compound & space group & case & expt. & method & mean atomic volume [Å³/atom] \\
\hline
AlFe4Zr & Pmma & no spin & - & DFT (PBEsol) & 12.4 \\
HfN6Ti2W3 & P3m1 & -1% biaxial strain in the (0001) plane & - & DFT (PBEsol) & 9.9 \\
C2TaV & P4/mmm & at 5 GPa & - & DFT (PBEsol) & 9.9 \\
2H-aluminum nitride & - & +2% uniaxial strain along [0001] & unstrained AlN (P63mc): volume 10.43 Å³/atom (diffraction) & DFT (PBEsol) & 10.7 \\
NbO8Ru3 & R-3 & -1.2% uniaxial strain along [1-100] & - & GFN1-xTB (tight binding) & 9.9 \\
Ag12SbSn3 & Pmm2 & +1.6% uniaxial strain along [001] & - & PET-OMat-S (machine-learned potential) & 19.6 \\
Fe2NiPt & R-3m & - & - & SevenNet-0 (machine-learned potential) & 13.0 \\
hcp ruthenium & - & - & volume 13.55 Å³/atom (diffraction) & DFT (PBEsol) & 13.3 \\